DFT results

## PbSrCe2O6 in R3, biaxially strained by -3% in the (11-20) plane
MACE-MPA-0 (machine-learned potential) results
cell volume per atom: 16.2 Å³ per atom

## InAlSeTe2, free-standing 2D crystal, using the SbInSeTe2 cell parameters
PW91 results
remark: doubtful
electronic DOS in a window of about ±0.2 eV centered on the Fermi energy: 0.258 states/eV per atom

## CrNb3Ti2N6 in P3m1, +1% strain applied along the [11-20] axis
PBEsol results
magnetization M: 0.18 Bohr magnetons per atom

## wurtzite gallium nitride, pressurized to 9 GPa
GFN1-xTB (tight binding) results
cell volume per atom: 12.0 Å³ per atom
measured: GaN (P63mc) at ambient pressure: volume 11.52 Å³/atom (diffraction)

## SnSi4Ge5 in I-4m2, -1% strain applied along the [110] axis
LDA results
cell volume per atom: 21.7 Å³ per atom

## CdI2-type hafnium diselenide, shear strain of +1.5% between the [11-20] and [0001] directions
optB88-vdW results
remark: without LO-TO splitting
maximum zone-center phonon frequency (no LO-TO splitting): 207 cm^-1

## NiIr5Mg2C2 in P4/mbm
PBE results
maximum atom-resolved spin moment: 0.000 μ_B

## SrC2N2Se2 in C2/c, -3.6% uniaxial strain along [001], other dimensions held
HSE06@PBE results
calculated band-gap energy: 4.17 eV